Q: What does WC give for a P atom occupying a Se lattice site (P(Se)) in Sc₂Se (P3̄m1) (on 1 of 9 sublattice sites)?
A: The DOS within ~0.4 eV of EF is 1.156 states/eV per atom.

Q: What does r2SCAN meta-GGA give for a S atom occupying a Se lattice site (S(Se)) (site 2 of 4) in Pt₃Se₈Ta (P3̄m1) (on 1 of 24 sublattice sites) (remark: doubtful: it includes the strain energy of another functional's geometry)?
A: The substitution energy is 0.0 eV.

Task: estimate the PET-OMat-S (machine-learned potential) result for neutral antisite Zn on the Hf sublattice (Zn(Hf)) in Ga₆HfZn (P4/mmm) (relative to the pure elements, supercell of 32 atoms).
Answer: formation energy E_f 1.7 eV

Q: What does r2SCAN+D3(BJ)-ATM give for a neutral vacancy on the N sublattice (V(N)) (site 4 of 7) in Al₄Ga₂InN₇ (R3m) (relative to the pure elements, supercell of 42 atoms)?
A: The formation energy E_f is 5.1 eV.

Q: What does r2SCAN meta-GGA give for a neutral Zr-on-Mn antisite in HfZrMnFe (F-43m) (32-atom cell)?
A: The DOS within ~0.4 eV of EF is 0.769 states/eV per atom, the spin polarisation in the vicinity of the Fermi level is 8.31 %, the net spin magnetisation per cell is 0.551 μ_B and the highest spin magnetic moment among all atomic sites is 0.388 μ_B.

Task: estimate the PET-OMat-S (machine-learned potential) result for Au₄Sn (I4/m).
Answer: elastic stiffness constant C44 16.36 GPa, Poisson's ratio from the Hill-averaged bulk and shear moduli 0.445, longitudinal wave speed cL in a polycrystal 2.769 km s⁻¹, polycrystalline transverse sound velocity 0.875 km s⁻¹ and Debye temperature (elastic) 110.8 K

Measurements on NbCl4 (C2/m) find a formation enthalpy of -694.5 kJ/mol (298 K).
Task: estimate the DFT-LDA result for niobium tetrachloride (C2/m) (remark: doubtful: it includes the strain energy of another functional's geometry).
Answer: heat of formation -1.5 eV/atom

Q: What does r2SCAN+SOC give for a neutral vacancy on the Si sublattice (V(Si)) (site 5 of 6) in Si₆Sn (C2/m) (Si-rich limit, 42-atom supercell) (remark: doubtful: it includes the strain energy of another functional's geometry)?
A: The formation energy E_f is 3.7 eV.

Task: estimate the r2SCAN+D3(BJ)-ATM result for a neutral Se vacancy (site 8 of 9) in Hf3Zr2SSe9 (P3m1) (45-atom cell) (remark: doubtful: the moment doesn't fit the electron count, so bands are partly filled on this k-mesh).
Answer: computed maximum gap around the Fermi energy 0.280 eV and computed energy of the lowest unoccupied state relative to the highest occupied state 0.000 eV

Task: estimate the r2SCAN meta-GGA result for the (010) surface of SrO2 (Immm) (10.9 Å film).
Answer: electron affinity 2.0 eV

Task: estimate the r2SCAN meta-GGA result for AlIrMn₂ (F4̄3m).
Answer: a-axis lattice constant 6.107 angstrom

Task: estimate the PBEsol+DMFT result for neutral antisite C on the Ge sublattice (C(Ge)) in CCr₃Ge (Cmcm) (30-atom host supercell).
Answer: largest screened d-shell local moment in the paramagnetic phase 1.260 μ_B and instantaneous d-shell moment (maximum over sites) 2.309 μ_B

Task: estimate the GGA-PBEsol result for an In atom occupying a Mo lattice site (In(Mo)) in MoS₂Te₂Ti (P6̄m2) (on 1 of 4 sublattice sites).
Answer: DOS within ~0.4 eV of EF 0.560 states/eV per atom, net spin magnetisation per cell 0.000 μ_B and highest spin magnetic moment among all atomic sites 0.000 μ_B

Q: What does r2SCAN+SOC give for a neutral vacancy on the Ti sublattice (V(Ti)) in MoTe₈Ti₂W (P6̄m2) (48-atom host supercell)?
A: The DOS within ~0.4 eV of EF is 0.293 states/eV per atom.

Task: estimate the HSE06 hybrid DFT result for a Pb atom occupying an Ag lattice site (Pb(Ag)) in Ag₂Cs₃KSb₂ (Pm) (on 1 of 8 sublattice sites) (remark: doubtful).
Answer: computed maximum gap around the Fermi energy 0.707 eV

Q: What does HSE06 hybrid DFT give for In₃Mg₃Pt₂Rh (P31m)?
A: The DOS within ~0.4 eV of EF is 0.357 states/eV per atom.

Q: What does GGA-PBEsol give for a neutral vacancy on the La sublattice (V(La)) (next to 3 S and 3 Se) in GeLa₈S₃Se₄ (R3̄m) (relative to the pure elements, supercell of 32 atoms)?
A: The formation energy E_f is 2.7 eV.

Task: estimate the PET-OMat-S (machine-learned potential) result for Sr4Cu4BiSb3 (Imm2).
Answer: bulk modulus B 45 GPa

Q: What does GGA-PBEsol give for a neutral vacancy on the Se sublattice (V(Se)) (3-fold site) in Se₃Tl₂Zr (P2₁/m) (relative to the pure elements, supercell of 24 atoms)?
A: The formation energy E_f is 3.1 eV.

Task: estimate the AM05 result for ordered In₀.₂Al₀.₈P (100) (I4̄) (13.1-Å-thick slab) (remark: doubtful: it includes the strain energy of another functional's geometry).
Answer: surface formation energy 1.5 J/m²

Q: What does HSE06 hybrid DFT give for an Al atom occupying a Ge lattice site (Al(Ge)) in GeO₆Sn₂Zn (R3) (on 1 of 4 sublattice sites)?
A: The computed maximum gap around the Fermi energy is 1.258 eV and the computed energy of the lowest unoccupied state relative to the highest occupied state is 0.000 eV.

Q: What does GGA-PBEsol give for Sc₂SiTe (101̄0) (R3̄m) (3.4-Å-thick slab) (remark: doubtful)?
A: The workfunction is 4.3 eV.

When Bi2Se3 (R-3m) is measured, the volume is 28.38 Å³/atom (diffraction).
Task: estimate the PET-MAD-S 1.6 (machine-learned potential) result for bismuth(III) selenide (R3̄c).
Answer: volume per atom 31 A^3/atom

Task: estimate the r2SCAN meta-GGA result for Cu₄Ga₃O₈Y (C2/m).
Answer: volume per atom 12 A^3/atom

Q: What does HSE06 hybrid DFT give for a Si atom occupying an Al lattice site (Si(Al)) (next to 4 Al, 2 Nb and 6 Ti) in Al₆NbTi₅ (Immm) (on 1 of 18 sublattice sites)?
A: The DOS within ~0.4 eV of EF is 0.491 states/eV per atom.

Task: estimate the rVV10 result for a Cd atom occupying an In lattice site (Cd(In)) in Ga₅InS₆ (P3m1) (on 1 of 4 sublattice sites) (remark: doubtful).
Answer: substitution energy 1.1 eV

Experiment gives bulk CdSnO3 (Pnma) an optical gap of 3.0 eV (at an unstated temperature).
Q: What does HSE06 hybrid DFT give for the (001) surface of CdSnO3 (Pnma) (11.0 Å film)?
A: The computed band gap is 2.3 eV.

Task: estimate the GGA-PBEsol result for a neutral vacancy on the Mg sublattice (V(Mg)) (next to 1 Ir, 3 Mg and 12 Zn) in IrMg₃Zn₈ (Cm) (relative to the pure elements, supercell of 36 atoms).
Answer: formation energy E_f 1.2 eV

Q: What does GGA-PBEsol give for CoMn₂Ni (I4̄m2) (remark: doubtful)?
A: The minimum optical phonon frequency ω_min at the Γ point (imaginary modes negative) is 206.7 1/cm.

Task: estimate the optB88-vdW result for Ba₄PSn (P4/mmm).
Answer: DOS within ~0.4 eV of EF 0.564 states/eV per atom

Task: estimate the HSE06 hybrid DFT result for Ba₂O₇Ta₂ (110) (C2/m) (18.6-Å-thick slab).
Answer: computed minimum direct band gap 5.411 eV

Q: What does AM05 give for Ti4VN4 (I4/m)?
A: The DOS within ~0.4 eV of EF is 0.460 states/eV per atom.